| crystal | symmetry | case | method | remark | result | observed |
|---|---|---|---|---|---|---|
| ScLuSi2O7 | C2, monoclinic | - | r2SCAN | - | mean Sc–neighbor distance (6 nearest neighbors) 2.128 Å; mean Lu–neighbor distance (6 nearest neighbors) 2.236 Å | - |
| Nb2ZrN3 | R32, rhombohedral | - | PBEsol | - | density of electronic states g(E) within roughly 0.4 eV on either side of the Fermi level 0.332 states/eV per atom | - |
| In2BPSb2 | I-4m2, tetragonal | - | PBEsol | without LO-TO splitting | ω_max(Γ) 487 cm-1 | - |
| MgCs2I4 | I4/mmm, tetragonal | - | LDA | - | harmonic average of the effective mass of holes over crystal directions 0.901 m_e | - |
| WC-type NbN | - | pressurized to 7.5 GPa | PBEsol | - | average volume per atom 10.4 Å³/atom | NbN (P-6m2) at ambient pressure: volume = 10.44 Å³/atom (diffraction) |
| ordered AuIn0.5Al0.5SSe | C2, monoclinic | (010) biaxial strain, ε∥ = -3%, ε⊥ = 0 | r2SCAN | - | average high-frequency dielectric constant 7.188; zero-frequency electronic refractive index (directional average) 2.681 | - |
| ordered Sn0.75Si0.25O2 | C2, monoclinic | - | PBEsol | - | me* 0.60 m_e | - |
| Zn4AgPtLa2 | Amm2, orthorhombic | - | optB88-vdW | - | average volume per atom 20.2 Å³/atom | - |